- rhombohedral Sc2ZnGeO6 (R-3): PBEsol Hill shear modulus 64.96 GPa, modulus of elasticity (Hill average) 170.7 GPa, elastic stiffness coefficient c11 286.7 GPa, elastic stiffness coefficient c12 153.0 GPa, elastic stiffness coefficient c13 79.19 GPa
- hexagonal HfTe2 (P63mc): r²SCAN+rVV10 cell volume per atom 31.3 A^3/atom
- β-HgS (F-43m): r²SCAN+D3(BJ) cell volume per atom 25.8 A^3/atom [measured: volume = 25.05 Å³/atom (diffraction)]
- monoclinic ZrSnSe2Te2 (P2/m): r²SCAN+rVV10 frequency of the lowest Γ-point optical mode (negative values denote imaginary frequencies) 28.69 cm-1
- tetragonal TiNb3 (P4/nmm): vdW-DF3-opt2 calculated VBM–CBM gap 0.00 eV
- K3In2I5 (C2/m): PET-MAD-S 1.6 (machine-learned potential) Hill shear modulus 5.83 GPa, modulus of elasticity (Hill average) 15.13 GPa, isotropic Poisson ratio (VRH) 0.297, longitudinal sound speed in the polycrystalline material 2.325 km/s, S-wave velocity of the polycrystalline material 1.250 km/s, Debye temperature (elastic) 118.0 K
- cubic Zn6In2N (Fm-3m): r2SCAN electrical resistivity at 300 K 21.9 μΩ-cm
- tetragonal ordered Cs0.5Rb0.5HBr2 (I422): r2SCAN frequency of the lowest Γ-point optical mode (negative values denote imaginary frequencies) 27.02 cm-1, average electronic part of the relative permittivity 2.663, directionally averaged long-wavelength refractive index 1.632, Δn (ne − no) -0.146
- BaRhPO6 (P312): LDA (remark: doubtful) cell volume per atom 13.0 A^3/atom
- monoclinic Rb2AcYTe4 (P2/m): PBEsol cell volume per atom 39.1 A^3/atom
- rhombohedral Al5N2AsSb2 (R3m): PET-OMAD-S (machine-learned potential) (remark: without LO-TO splitting) highest optical phonon frequency at Γ 680 cm-1
- orthorhombic SO2 (P212121): r²SCAN+D3(BJ) frequency of the lowest Γ-point optical mode (negative values denote imaginary frequencies) 53.93 cm-1
- Au3As (Pm-3m): M11 calculated minimum direct band gap 5.681 eV
- orthorhombic LaInO3, uniaxial [100] strain of -2.25%, laterally clamped: r²SCAN0 calculated VBM–CBM gap 5.81 eV
- orthorhombic ordered Ga0.75Al0.25P (Pmm2): BEEF-vdW ΔHf -0.49 eV atom⁻¹
- cubic Cs2NaIrCl6 (Fm-3m), uniaxial [110] strain of +1.6%, laterally clamped: r²SCAN+D3(BJ) E_strained − E_unstrained 0.968 meV per atom, σ_uniaxial (tensile > 0) 0.703 GPa